| compound | space group | system | theory | remark | result | lab value |
|---|---|---|---|---|---|---|
| monoclinic BiGaO₃ | No. 8 | - | DFT (r2SCAN) | - | conduction-band effective mass 0.39 m_0 | - |
| tetragonal CdGeP₂ | No. 122 | at the lattice parameters of CdGeAs₂ | PET-MAD-S 1.6 (machine-learned potential) | without LO-TO splitting | highest Γ-point phonon frequency 322 cm^-1 | - |
| VRu2 | Immm | - | DFT-PBEsol | - | mean density of states in a window of roughly ±0.2 eV centred on EF 1.378 states/eV per atom; average Fermi velocity 3.404 10⁵ m/s; arithmetic mean of the Voigt and Reuss shear moduli 103.4 GPa; Young's modulus E in the Hill approximation 277.3 GPa; Hill-averaged Poisson ratio 0.341; longitudinal wave speed cL in a polycrystal 6.379 km s⁻¹ | - |
| rutile SnO2 | P42/mnm | -1% uniaxial strain along [001] | MACE-MPA-0 (machine-learned potential) | - | lowest Γ-point phonon frequency excluding acoustic modes (imaginary reported as negative) 110.9 cm^-1 | - |
| monoclinic P₂Se | No. 11 | +0.75% biaxial strain parallel to (001) | r²SCAN+D3(BJ) | - | E(ε) − E(0) 0.995 meV per atom; mean in-plane stress (negative in compression) 0.984 GPa | - |
| rhombohedral RbYSSe | No. 160 | - | GW (G0W0 from r²SCAN) | - | calculated VBM–CBM gap 3.6 eV | - |
| trigonal NaMgAgF₆ | No. 149 | at the lattice parameters of NaMgCuF₆ | DFT-PBEsol | doubtful: the cells may be in different spin or electronic states, so their differences needn't come from the stated change | calculated VBM–CBM gap 0.0 eV | - |
| fcc Ir | - | +0.8% biaxial strain parallel to (111) | DFT (r2SCAN) | - | length of lattice vector a 3.860 Å; crystal density 22.20 g/cm^3; mean nearest-neighbour (NN) spacing 2.718 Å; minimum first-shell coordination distance d_min of Ir 2.718 Å; first-shell Ir bond distance (max.) 2.741 Å; perpendicular strain ε⊥ along the (111) normal -0.441 % | unstrained Ir (Fm-3m): a = 3.84 Å; unstrained Ir (cubic, Fm-3m): density 22.5 g/cm³ |
| CsPbIrH6 | P3m1 | on the lattice of RbPbIrH6 | DFT (r2SCAN) | - | total (electronic + ionic) dielectric constant 21 | - |
| Ag2SbAlSe4 | I-4 | - | DFT (r2SCAN) | - | crystal density 5.088 g/cm^3; mean nearest-neighbour (NN) spacing 2.516 Å; length of lattice vector a 6.103 Å; c lattice constant 11.92 Å; average nearest-neighbor distance at the 4-coordinate Se site 2.629 Å | - |
| tetragonal Sr₂ScAgF₈ | No. 139 | - | DFT (r2SCAN) | - | average volume per atom 14 Å³ per atom | - |
| hexagonal Nb₄B₂SnGe | No. 187 | - | PET-MAD-S 1.6 (machine-learned potential) | - | arithmetic mean of the Voigt and Reuss shear moduli 109.7 GPa; Young's modulus E in the Hill approximation 267.5 GPa; second-order elastic constant C11 276.8 GPa; second-order elastic constant C12 74.53 GPa; second-order elastic constant C13 120.0 GPa; second-order elastic constant C33 244.7 GPa | - |
| tetragonal ordered Mg₀.₅Zn₀.₅O | No. 115 | -1.5% biaxial strain parallel to (001) | DFT (LDA) | - | E(ε) − E(0) 1.531 meV per atom; mean in-plane stress (negative in compression) -1.440 GPa | - |
| 2H-SiC | P63mc | -0.75% biaxial strain in the (11-20) plane | PET-OMAD-S (machine-learned potential) | - | E(ε) − E(0) 2.018 meV per atom; mean in-plane stress (negative in compression) -4.191 GPa | - |
| monoclinic CaTa₂O₆ | No. 12 | - | SevenNet-l3i5 (machine-learned potential) | without LO-TO splitting | highest Γ-point phonon frequency 824 cm^-1 | - |
| tetragonal Sr₂AlNbO₆ | No. 87 | - | BEEF-vdW | doubtful | formation energy -3.1 eV/atom | - |
| tetragonal Cu₂ZnHfS₄ | No. 121 | - | TASK | - | calculated VBM–CBM gap 1.8 eV | - |
| monoclinic HfMo₂O₈ | No. 15 | +3% axial strain in the [100] direction | DFT-PBEsol | - | lowest Γ-point phonon frequency excluding acoustic modes (imaginary reported as negative) 60.74 cm^-1 | - |
| Mn2FeNi9 | P-3m1 | - | DFT (r2SCAN) | - | formation energy -0.2 eV/atom | - |
| Ca6HfSe2S6 | Fm-3m | - | MACE-MPA-0 (machine-learned potential) | - | arithmetic mean of the Voigt and Reuss shear moduli 31.64 GPa; Young's modulus E in the Hill approximation 78.22 GPa; second-order elastic constant C11 103.6 GPa; second-order elastic constant C12 22.29 GPa; second-order elastic constant C44 26.75 GPa; highest phonon frequency at q = 0 for the cell used in the calculation 286.7 cm^-1 | - |
| monoclinic CsKPdI₂Cl₂ | No. 10 | - | TM | doubtful: the cell and its end members may not have kept one structure | enthalpy of mixing ΔH_mix from the Pmmm end members CsKPdCl₄ and CsKPdI₄ -4.706 meV per atom | - |
| orthorhombic Nb₂CN | No. 38 | - | DFT-PBEsol | - | formation energy -0.8 eV/atom | - |
| hexagonal Ti₃IrAgIn₃ | No. 174 | - | BEEF-vdW | - | formation energy -0.2 eV/atom | - |
| rhombohedral Ti₂CuAl₃ | No. 166 | +1.5% biaxial strain parallel to (11-20) | hybrid DFT (HSE06) | - | calculated VBM–CBM gap 0.0 eV | - |
| CsCl-type RuAl | - | - | DFT (r2SCAN) | - | length of lattice vector a 2.982 Å; crystal density 8.021 g/cm^3; mean nearest-neighbour (NN) spacing 2.582 Å; minimum first-shell coordination distance d_min of Ru 2.582 Å; first-shell Ru bond distance (max.) 2.582 Å | a = 2.992 Å (quoted from Fleischer et al.), density 7.87 g/cm³ (CsCl type (B2), theoretical density) |
| rhombohedral BaSrCuGa | No. 160 | - | DFT (LDA) | - | formation energy -0.2 eV/atom | - |
| rhombohedral BaSrSe₂O₆ | No. 148 | +1% axial strain in the [1-100] direction | DFT (r2SCAN) | - | total (electronic + ionic) dielectric constant 10 | - |
| rhombohedral ordered Sc₀.₅In₀.₅N | No. 160 | ε = +1.5% along [0001], all other strain components zero | GW (G0W0 from HSE06) | - | calculated min. direct gap 2.380 eV | - |
| InGaAl2P2Sb2 | P2 | +2.4% biaxial strain in the (001) plane, other dimensions held | hybrid DFT (HSE06) | - | calculated VBM–CBM gap 0.8 eV | - |
| cubic Ag₂Sb | No. 225 | - | SevenNet-l3i5 (machine-learned potential) | - | arithmetic mean of the Voigt and Reuss shear moduli 3.94 GPa; Young's modulus E in the Hill approximation 11.59 GPa; second-order elastic constant C11 66.11 GPa; second-order elastic constant C12 62.48 GPa; second-order elastic constant C44 6.59 GPa; Hill-averaged Poisson ratio 0.470 | - |
| cubic RhAsSe | No. 198 | -1.5% biaxial strain parallel to (111) | PET-OMAD-S (machine-learned potential) | - | average volume per atom 17 Å³ per atom | - |
| monoclinic In₂Ga₂As₃P | No. 5 | - | r²SCAN+D3(BJ) | - | average volume per atom 24 Å³ per atom | - |